First-principles data

HoMgSiH (P4/nmm) by r2SCAN (remark: 4f moments left out) -> total magnetic moment per atom 0.00 μB/atom
Mg2InSbO6 (R3) by r2SCAN -> effective mass of electrons 0.34 m_0
Li2BiSbO6 (C2) by r2SCAN -> formation energy -1.57 eV/atom
alpha-GaGeTe, temperature: 600, doping: 20 by a relaxation time of 10 fs in r²SCAN with spin-orbit coupling -> power factor S²σ at optimal electron doping at 600 K for a relaxation time of 10 fs 40.5 μW/(cm K²), p-type power factor maximised over carrier concentration at 600 K for a 10 fs scattering time 8.0 μW/(cm K²)
Ca3WO6 (R3) by r2SCAN -> formation energy -3.04 eV/atom [experiment: Ca3WO6 (P21/c): formation enthalpy -2930 kJ/mol (298 K, thermochemical tables)]
Ni5GaAs (P4/mmm) by r2SCAN -> atomic volume 11.9 Å³ per atom
LuCCl (C2/m) by r²SCAN+rVV10, from the optical spectrum -> plasma frequency ωp of the free electrons 4.09 eV
HfMoSb (I4/mmm) by r2SCAN -> total magnetic moment per atom 0.00 μB/atom
half-Heusler TaFeSb, temperature: 300 by r2SCAN -> four-phonon contribution to the total scattering rate of heat-carrying phonons at 300 K (BTE, r2SCAN) 3 %, Λ50 at 300 K (phonon BTE, r2SCAN) 63.9 nm
B2 NdZn by PBEsol -> thermal pressure coefficient at 300 K (PBEsol) 2.31 MPa/K, magnitude of (∂P/∂T)_V at 300 K from PBEsol 2.31 MPa/K
LiSr2PdH6 (P4/mmm) by r2SCAN -> mass per unit volume 4.39 g/cm³, E_compound − E_competing phases 8 meV atom⁻¹, energy of cohesion 2.91 eV/atom, DOS at the Fermi level 0.05 per eV per atom
Ca3AlN (Pm-3m) by r2SCAN -> phonon-limited resistivity at 300 K along the most conductive direction (r2SCAN) 27.76 micro-ohm cm, resistivity anisotropy ρ_max/ρ_min (r2SCAN) 1, phonon-limited electrical resistivity at 77 K from the Ziman formula 3.78 micro-ohm cm, temperature coefficient of the phonon-limited resistivity at 300 K in r2SCAN 0.372 % per K, Drude mean free time of electrons at 300 K from the r2SCAN functional 12.7 fs, ħω_p (r²SCAN) 3.73 eV